Simulation summary

InGaAlN3 (P3m1) was studied in PET-OMat-S (machine-learned potential) (remark: without LO-TO splitting), where its highest zone-center phonon equals 725 cm⁻¹.

Within PBEsol, Ba2CoTaO6 (P4/mmm) (at 12 GPa) is found to have a lattice constant a of 3.933 Å, a lattice constant c of 7.703 Å, a density of 8.506 g/cm³, a mean distance to the nearest neighbour of 2.078 Å and a mean distance from the Co site to its 6 nearest neighbours of 1.948 Å.

Zr4PtZn intermetallic (C2/m) was studied in LDA, where its formation energy equals -0.46 eV per atom.

GeN4Sn2 (P2_1/m) was studied in PBEsol, where its density equals 5.727 g/cm³, its mean distance to the nearest neighbour equals 1.923 Å, its lattice constant a equals 8.523 Å, its lattice constant b equals 3.309 Å, its lattice constant c equals 8.610 Å and its β of the conventional cell equals 119.1 °.

La2RuCuSb4 (P-4m2) was studied in PBE, where its density of states within about 0.2 eV of the Fermi level equals 0.735 states/eV per atom, its spin polarisation near the Fermi level equals 1.37 % and its largest spin moment on one atom equals 0.222 μB.

Within LDA, ScZrVMn intermetallic (Pmmm) (remark: not the ground state) is found to have a magnetic moment of 0.82 μB per atom.

Fe2CoMn intermetallic (R3m) was studied in PET-OMat-S (machine-learned potential), where its lowest optical phonon at the zone centre (negative if imaginary) equals 120.9 cm⁻¹.

Within PET-OMat-S (machine-learned potential), ordered Si0.5Ge0.5 (Pmma) is found to have a shear modulus (Hill average) of 52.19 GPa, a Young's modulus (Hill average) of 126.2 GPa and an energy relative to the Cm structure of 1.06 meV/atom.

Within LDA, ordered Mg0.75Cd0.125Zn0.125Se (Cmmm) is found to have a density of 5.026 g/cm³, a mean distance to the nearest neighbour of 2.681 Å, a lattice constant a of 7.643 Å, a lattice constant b of 21.67 Å, a lattice constant c of 3.811 Å and a mean distance from the Se site to its 6 nearest neighbours of 2.703 Å.

Within SCAN, Cr2Se3 (chromium selenide) (R-3) is found to have a magnetic moment of 0.00 μB per atom.

Na9Ga4 (Cmcm) (+1% biaxial strain in the (001) plane) was studied in r2SCAN, where its longest distance from Ga to its first shell of neighbours equals 2.469 Å and its strain normal to the (001) plane equals -0.151 %.

cubic perovskite O3SrTi (-1.5% (111) biaxial strain) was studied in GLLB-SC, where its electron effective mass equals 0.72 electron masses. Experimentally, O3SrTi (Pm-3m) has an electron mass of 1.8 mₑ (roughly, a density-of-states mass, at light doping, below 9 K, from the electronic specific heat, on Nb-doped single crystals).

NbW2Ga6 intermetallic (C222) was studied in PBEsol, where its density of states within about 0.2 eV of the Fermi level equals 0.628 states/eV per atom.

Within PBEsol, ordered Zn0.5Cd0.5S0.5Se0.5 (Pm) (+2% strain along [010], no Poisson relaxation) is found to have a computed smallest direct gap of 0.811 eV. In experiments on Zn0.5Cd0.5S0.5Se0.5 (wurtzite, P63mc), the band gap is 2.45 eV (film, 300 K, optical transmission).

perovskite BiO3Sr (+4.5% (001) biaxial strain, out-of-plane dimension fixed) was studied in PET-OMAD-S (machine-learned potential), where its energy relative to the unstrained cell equals 48.77 meV/atom and its mean in-plane stress, positive in tension equals 10.21 GPa.

Within PBE0@PBE, Ta2O5 (Pmm2) (-1% biaxial strain in the (001) plane) is found to have a computed smallest direct gap of 5.131 eV. In the lab, unstrained Ta2O5 (Amm2) shows a band gap of 4.0 eV (powder, diffuse reflectance).

AsO4Ta (Cmmm) (at 3 GPa) was studied in PET-OMAD-S+D3(BJ) (machine-learned potential), where its volume equals 11.7 Å³ per atom.

Within PBEsol, CSi2 (P3m1) is found to have a density of states within about 0.4 eV of the Fermi level of 0.304 states/eV per atom.

LiAg7 intermetallic (Fm-3m) was studied in LDA, where its lattice constant a equals 7.961 Å, its density equals 10.03 g/cm³, its mean distance to the nearest neighbour equals 2.815 Å, its shortest distance from Ag to its first shell of neighbours equals 2.815 Å and its longest distance from Ag to its first shell of neighbours equals 2.815 Å.

Within rev-vdW-DF2, GaGe2SbTe5 (P3m1) is found to have a formation energy of -0.12 eV per atom.

ordered Sn0.2Si0.8C (P3m1) (+2% strain along [0001], no Poisson relaxation) was studied in GFN1-xTB (tight binding), where its computed smallest direct gap equals 2.421 eV.

Within LDA, SnSb2O6 (R3) (R3 order with 80% unlike pairs) (remark: doubtful: it includes the strain energy of another functional's geometry) is found to have an energy relative to the R3 order with 50% unlike pairs of 0.006 meV/atom.

Within LDA, InGaSSe (R3m) (+3% uniaxial strain along [11-20], other dimensions held) is found to have an electron effective mass of 0.09 electron masses.

ordered Al0.75Ga0.25N (Pm-3m) (+1.5% (001) biaxial strain) was studied in PBEsol, where its energy relative to the unstrained cell equals 5.039 meV/atom and its mean in-plane stress, positive in tension equals 6.202 GPa.

Within LDA, H2OSn2 (C2/m) (-0.75% (010) biaxial strain) is found to have an energy relative to the unstrained cell of 0.449 meV/atom and a mean in-plane stress, positive in tension of -0.637 GPa.

CoMnTe2 (cobalt manganese telluride) (P-3m1) was studied in PET-OMat-S (machine-learned potential), where its bulk modulus equals 51 GPa.

WVO4 (tungsten vanadium oxide) (Pmn2_1) (-1.5% (010) biaxial strain) was studied in rSCAN, where its magnetic moment equals 0.34 μB per atom.

Within PBE, CoNi3Si8 (cobalt nickel silicide) (Pm-3m) ([001]–[110] shear strain: +2.25%) (remark: doubtful) is found to have a density of states within about 0.4 eV of the Fermi level of 0.191 states/eV per atom.

Within PET-OMat-S (machine-learned potential), ordered Hf0.5Zr0.5Ta0.5Nb0.5O4 (Cmm2) (+3% strain along [100], no Poisson relaxation) is found to have an energy relative to the unstrained cell of 12.58 meV/atom and a uniaxial stress, positive in tension of 10.01 GPa.

Within PET-OMat-S (machine-learned potential), AgTaNbMo3 (Cmm2) is found to have a shear modulus (Hill average) of 36.83 GPa, a Young's modulus (Hill average) of 103.7 GPa, a Poisson's ratio (Hill average) of 0.408, a longitudinal speed of sound in a polycrystal of 4.646 km/s, a transverse speed of sound in a polycrystal of 1.830 km/s and an elastic Debye temperature of 240.8 K.

LiCuV2O6 (lithium copper vanadium oxide) (C2/c) was studied in PBE+U, where its magnetic moment equals 0.00 μB per atom.

lonsdaleite Si was studied in SCC-DFTB (tight binding), where its bulk modulus equals 98 GPa. As measured, Si (diamond, Fd-3m) has a bulk modulus of 98 GPa.